DFT results

| Crystal | Symmetry | Functional | Direction-averaged linear expansion coefficient α_L(300 K) computed with the r2SCAN functional [×10⁻⁶ K⁻¹] | r²SCAN mean coefficient of linear thermal expansion (CLTE) between 300 and 1000 K [×10⁻⁶ K⁻¹] | r2SCAN-calculated mean Grüneisen constant at 300 K | Constant-volume thermal pressure coefficient at 300 K from the r2SCAN functional [MPa/K] | expt. |
|---|---|---|---|---|---|---|---|
| pyrochlore Lu2Sn2O7 | - | r2SCAN, quasi-harmonic to first order | 9.2 | 10.34 | 2.00 | 5.16 | linear thermal expansion coefficient = 8.97 10⁻⁶/K (powder, 298 to 1273 K, high-temperature X-ray diffraction) |
| Sr5Sn2As6 | Pbam | r2SCAN+rVV10, quasi-harmonic to first order | 13.3 | 13.7 | 1.28 | 1.78 | - |
| HfZr2C2 | C2/c | r2SCAN, quasi-harmonic to first order | 5.5 | 6.45 | 1.26 | 2.74 | - |
| VO2(B) | C2/m | r2SCAN, quasi-harmonic to first order | 4.6 | 5.3 | 0.81 | 2.28 | VO2 (monoclinic, low-temperature, P21/c): linear thermal expansion coefficient = 6.4 10⁻⁶/K (290 to 335 K, average over directions) |